{"formula": "Ge5Si3", "sg": "P3m1", "xc": "vdW-DF-cx", "remark": "doubtful: it includes the strain energy of another functional's geometry", "energy of formation [eV per atom]": 0.03}
{"formula": "MgHg2ZnTe4", "sg": "Pmm2", "xc": "MACE-MPA-0 (machine-learned potential)", "shear modulus (Hill average) [GPa]": 14.68, "Young's modulus (Hill average) [GPa]": 38.83, "Poisson's ratio (Hill average)": 0.323, "longitudinal speed of sound in a polycrystal [km/s]": 3.055, "transverse speed of sound in a polycrystal [km/s]": 1.563, "elastic Debye temperature [K]": 160.0}
{"formula": "SnSi2O6", "sg": "C222", "xc": "DFT-PBEsol", "remark": "doubtful", "theoretical band gap [eV]": 3.28}
{"formula": "CuAu-ordered InGaP2", "sg": "P-4m2", "xc": "PET-OMat-S (machine-learned potential)", "energy of formation [eV per atom]": -0.30}
{"formula": "CsSbP2O8", "sg": "P-3", "case": "uniaxial strain ε = +0.8% along [0001]", "xc": "DFT-PBEsol", "volume [Å³ per atom]": 15.7, "experiment": "unstrained CsSbP2O8 (P-3): volume 15.50 Å³/atom (293 K, diffraction)"}
{"formula": "W3MoS8", "sg": "Imm2", "case": "(010) biaxial strain, ε = -1%", "xc": "DFT-PBE", "hole mass (harmonic mean over directions) [m_e]": 0.685}
{"formula": "SrMgF4", "sg": "Cmc21", "xc": "DFT-PBE", "volume [Å³ per atom]": 13.9, "experiment": "SrMgF4 (P21): volume 13.20 Å³/atom (150 K, diffraction)"}
{"formula": "Ga3AlAs4", "sg": "P-4m2", "case": "(001) biaxial strain, ε = +1%", "xc": "DFT-PBEsol", "volume [Å³ per atom]": 23.2}
{"formula": "Y2ScInN4", "sg": "C2/m", "xc": "PW91", "mean electron mass [electron masses]": 0.39}
{"formula": "Na2PdC2", "sg": "P-3m1", "case": "(0001) biaxial strain, ε = -1.2%", "xc": "DFT-PBEsol", "remark": "without LO-TO splitting", "top optical phonon [cm⁻¹]": 1847, "experiment": "unstrained Na2PdC2 (P-3m1): highest zone-centre phonon 1862 cm⁻¹ (powder, Raman)"}
{"formula": "Li3PS2Se2", "sg": "P-42m", "case": "Cmm2 order with 57% unlike pairs", "xc": "DFT-PBE", "hole mass (harmonic mean over directions) [m_e]": 1.899, "shear modulus (Hill average) [GPa]": 12.18, "Young's modulus (Hill average) [GPa]": 32.12, "highest zone-centre vibration of the computed cell [cm⁻¹]": 521.7, "Poisson's ratio (Hill average)": 0.319, "longitudinal speed of sound in a polycrystal [km/s]": 4.173}
{"formula": "wurtzite InN", "sg": "P63mc", "xc": "PET-MAD-S 1.6+D3(BJ) (machine-learned potential)", "volume [Å³ per atom]": 15.4, "experiment": "volume 15.39 Å³/atom (diffraction)"}
{"formula": "Nb2S2SeTe", "sg": "P3m1", "xc": "PBE+D3(BJ)", "density [g/cm³]": 6.081, "mean distance to the nearest neighbour [Å]": 2.563, "lattice constant a [Å]": 3.396, "lattice constant c [Å]": 12.48, "mean distance from the Nb site to its 6 nearest neighbours [Å]": 2.583}
{"formula": "Ge3HfO8", "sg": "P2/m", "xc": "DFT-PBEsol", "static permittivity": 16.6}
{"formula": "TaCr3VN5", "sg": "Cm", "case": "+3.6% uniaxial deformation along [010], cell otherwise fixed", "xc": "MACE-MPA-0 (machine-learned potential)", "energy relative to the unstrained cell [meV/atom]": 13.64, "uniaxial stress, positive in tension [GPa]": 13.00}
{"formula": "rock-salt VN", "sg": "Fm-3m", "xc": "DFT-PBEsol", "energy of formation [eV per atom]": -1.20, "experiment": "formation enthalpy -52 kcal/mol (298 K)"}